compound  symmetry  system  theory  remark  top zone-centre optical mode [cm-1]  experimental value
SrPbRu2O6  Amm2  -  MACE-MPA-0 (machine-learned potential)  without LO-TO splitting  511  -
Na2TaAsO6  R-3  -  PBE  without LO-TO splitting  873  -
rock-salt SrTe  Fm-3m  +1.6% biaxial strain in the (001) plane  MACE-MPA-0 (machine-learned potential)  without LO-TO splitting  114  -
Li3NbTe3S  R3m  -  SevenNet-l3i5 (machine-learned potential)  without LO-TO splitting  444  -
ordered Li0.5Na1.5O  R-3m  -  SevenNet-l3i5 (machine-learned potential)  without LO-TO splitting  755  -
wurtzite InAs  P63mc  +1% biaxial strain in the (0001) plane  PBE  without LO-TO splitting  194  InAs (P63mc): highest zone-centre phonon = 217.2 cm⁻¹ (nanostructure, 78 K, Raman scattering)
LaYTi2Se6  Fm-3m  -  SevenNet-0 (machine-learned potential)  without LO-TO splitting  263  -
TaV4N5  P-6m2  -  PET-OMat-S (machine-learned potential)  without LO-TO splitting  660  -